Calculated properties

| Crystal | Symmetry | Case | experiment | Theory | Mean atomic volume [Å3/atom] |
|---|---|---|---|---|---|
| TiSn2S5Se | P3m1 | +0.75% uniaxial strain along [0001] | - | PBE+D3(BJ) | 22 |
| Zr₂WSiO₈ | No. 160 | +0.75% uniaxial strain along [0001] | - | PBEsol | 26 |
| Hf₂ZrTiO₈ | No. 65 | -1.2% biaxial strain in the (010) plane | - | PET-OMat-S (machine-learned potential) | 12 |
| TaNbAs2O10 | Pm | - | - | PET-OMat-S+D3(BJ) (machine-learned potential) | 12 |
| YTaO₄ | No. 65 | - | YTaO4 (P2/c): volume 12.25 Å³/atom (diffraction) | MACE-MPA-0 (machine-learned potential) | 14 |
| Os2B3C | Pmn21 | at 4 GPa | - | PBE | 9 |
| NaCdCrF₆ | No. 163 | - | - | PBE+U | 14 |
| Lu₃Mn₃Ga₂Si | No. 174 | -2% biaxial strain in the (0001) plane | unstrained Lu3Mn3Ga2Si (P-62m): volume 18.78 Å³/atom (diffraction) | PBEsol | 17 |